Crystal  Symmetry  Case  Functional  Remark  Volume [Å³/atom]  observed
CH7N3O3  No. 14  -  DFT (LDA)  -  7.6  -
CoPt3  Pm-3m  -1% biaxial strain in the (110) plane  vdW-DF-cx  -  14.1  unstrained CoPt3 (Pm-3m): volume = 14.06 Å³/atom (diffraction)
CSi5  No. 21  -  GFN1-xTB (tight binding)  -  17.9  -
Nb2Mo3Ru3  Cmmm  -  PET-OMat-S (machine-learned potential)  -  15.7  -
CeCuO3  No. 167  -  DFT-PBEsol  -  11.2  -
C14H12N2Se4  No. 2  at 2 GPa  rVV10  -  10.7  -
C4H4O2  P-1  at 2 GPa  rVV10  -  8.8  C4H4O2 (P-1) at ambient pressure: volume = 9.67 Å³/atom (298 K, diffraction)
AlGa4NP4  No. 1  -2.4% biaxial strain in the (001) plane  DFT-PBEsol  -  17.4  -
PbSi5Ge6  No. 156  at 0.5 GPa  MACE-MPA-0 (machine-learned potential)  -  23.1  -
Pd2CuGa  No. 123  -1.6% biaxial strain in the (001) plane  PET-OMat-S (machine-learned potential)  -  14.0  -
cubic LaCoO3  -  -  DFT-r2SCAN  -  11.1  volume = 11.15 Å³/atom (diffraction)
cubic perovskite CsPbBr3  -  -3% uniaxial strain along [001]  PET-OMAD-S (machine-learned potential)  -  39.5  unstrained CsPbBr3 (Pm-3m): volume = 40.45 Å³/atom (diffraction)
Pb4MnSe2Te3  I4mm  -  r2SCAN+rVV10  not the ground state  30.4  -
Zn3S2Se  No. 160  -  Stillinger-Weber (force field)  -  20.9  -
LiUO3  No. 167  -  DFT-HSE06  -  12.7  -
Y2Cu4As5  No. 139  -  DFT-PBEsol  -  17.2  -
Sr2FePtO6  No. 148  -  DFT-r2SCAN  -  12.2  -
beta-MoB  -  +1% biaxial strain in the (100) plane  DFT-PBEsol  -  10.3  unstrained MoB (I41/amd): volume = 10.23 Å³/atom (diffraction)
CsLiTeBr4Cl2  No. 5  -  DFT-r2SCAN  -  36.9  -
TiFePd2  No. 139  -  r2SCAN-L  -  14.5  -
SrMgZnF6  No. 149  -1% biaxial strain in the (0001) plane  PET-MAD-S 1.6+D3(BJ) (machine-learned potential)  -  13.6  -
Pd7Pb  No. 225  at 4 GPa  GFN1-xTB (tight binding)  -  16.0  -
Ga3In3P2Sb4  No. 8  -  DFT-r2SCAN  -  28.7  -
Ti3Cu4  No. 139  -1.6% uniaxial strain along [001]  DFT-r2SCAN  -  13.7  unstrained Ti3Cu4 (I4/mmm): volume = 13.86 Å³/atom (diffraction)